DFT results

## ordered Sc0.5In0.5N [P4/nmm, tetragonal]
DFT-PBEsol results
remark: without LO-TO splitting
highest phonon wavenumber at q = 0 (without LO–TO splitting): 586 cm-1

## CsCl-type RhAl, at 3 GPa
PET-OMAD-S (machine-learned potential) results
remark: without LO-TO splitting
highest phonon wavenumber at q = 0 (without LO–TO splitting): 291 cm-1

## cubic BAs [F-43m], -2.4% biaxial strain in the (111) plane
DFT-PBEsol results
remark: without LO-TO splitting
highest phonon wavenumber at q = 0 (without LO–TO splitting): 733 cm-1
lab value: unstrained BAs (zinc blende, F-43m): highest zone-centre phonon 698 cm⁻¹ (single crystal, 294 K, Raman spectroscopy)

## Hf2VN3 [P-3m1, trigonal]
PET-MAD-S 1.6 (machine-learned potential) results
remark: without LO-TO splitting
highest phonon wavenumber at q = 0 (without LO–TO splitting): 580 cm-1

## rhombohedral LaOF
DFT-PBEsol results
remark: without LO-TO splitting
highest phonon wavenumber at q = 0 (without LO–TO splitting): 454 cm-1

## InGa2PAs2 [I-4m2, tetragonal]
PET-OMat-S (machine-learned potential) results
remark: without LO-TO splitting
highest phonon wavenumber at q = 0 (without LO–TO splitting): 321 cm-1

## WMoC [P3m1, trigonal]
DFT-PBEsol results
remark: without LO-TO splitting
highest phonon wavenumber at q = 0 (without LO–TO splitting): 636 cm-1

## TiMoN2 [P-6m2]
DFT-r2SCAN results
remark: without LO-TO splitting
highest phonon wavenumber at q = 0 (without LO–TO splitting): 597 cm-1

## L10 PtZn [P4/mmm, tetragonal]
PET-OMAD-S (machine-learned potential) results
remark: without LO-TO splitting
highest phonon wavenumber at q = 0 (without LO–TO splitting): 201 cm-1

## Li2AuGe [F-43m, cubic]
DFT-PBEsol results
remark: without LO-TO splitting
highest phonon wavenumber at q = 0 (without LO–TO splitting): 384 cm-1

## fluorite-type CoSi2 [Fm-3m], at 5 GPa
GFN1-xTB (tight binding) results
remark: without LO-TO splitting
highest phonon wavenumber at q = 0 (without LO–TO splitting): 361 cm-1

## rutile MgF2, at 6 GPa
DFT-PBEsol results
remark: without LO-TO splitting
highest phonon wavenumber at q = 0 (without LO–TO splitting): 549 cm-1
lab value: MgF2 (P42/mnm) at ambient pressure: highest zone-centre phonon 515 cm⁻¹ (polarized Raman scattering at room temperature)

## BaGe [Cmcm, orthorhombic]
DFT-PBEsol results
remark: without LO-TO splitting
highest phonon wavenumber at q = 0 (without LO–TO splitting): 190 cm-1

## NaSbF6 [Fm-3m, cubic], at 10 GPa
DFT-PBEsol results
remark: without LO-TO splitting
highest phonon wavenumber at q = 0 (without LO–TO splitting): 758 cm-1

## Heusler YPd2Sn
PET-OMAD-S (machine-learned potential) results
remark: without LO-TO splitting
highest phonon wavenumber at q = 0 (without LO–TO splitting): 174 cm-1

## rock-salt ZrC [Fm-3m, cubic], +3% (001) biaxial strain
DFT-PBEsol results
remark: without LO-TO splitting
highest phonon wavenumber at q = 0 (without LO–TO splitting): 480 cm-1
lab value: unstrained ZrC (Fm-3m): zone-centre TO phonon 13 THz (zone-centre optical mode, TO and LO not distinguished)

## TaWC [P3m1, trigonal]
DFT-r2SCAN results
remark: without LO-TO splitting
highest phonon wavenumber at q = 0 (without LO–TO splitting): 661 cm-1

## ordered Ta0.5Nb0.5Ag [P4/mmm, tetragonal]
PET-OMAD-S (machine-learned potential) results
remark: without LO-TO splitting
highest phonon wavenumber at q = 0 (without LO–TO splitting): 200 cm-1

## CsCl-type LiAg
DFT-PBEsol results
remark: without LO-TO splitting
highest phonon wavenumber at q = 0 (without LO–TO splitting): 342 cm-1

## Pt2CuAg [P4/mmm, tetragonal]
EAM (force field) results
remark: without LO-TO splitting
highest phonon wavenumber at q = 0 (without LO–TO splitting): 216 cm-1

## LiGa2 [Fm-3m, cubic]
DFT-PBEsol results
remark: without LO-TO splitting
highest phonon wavenumber at q = 0 (without LO–TO splitting): 424 cm-1

## rutile SnO2 [P4_2/mnm, tetragonal], -3% (001) biaxial strain
MACE-MPA-0+D3(BJ) (machine-learned potential) results
remark: without LO-TO splitting
highest phonon wavenumber at q = 0 (without LO–TO splitting): 784 cm-1
lab value: unstrained SnO2 (P42/mnm): highest zone-centre phonon 781 cm⁻¹ (Raman)

## TiOS [P2_13, cubic]
PET-OMAD-S (machine-learned potential) results
remark: without LO-TO splitting
highest phonon wavenumber at q = 0 (without LO–TO splitting): 556 cm-1

## GaB2N2P [I-4m2, tetragonal]
DFT-PBEsol results
remark: without LO-TO splitting
highest phonon wavenumber at q = 0 (without LO–TO splitting): 927 cm-1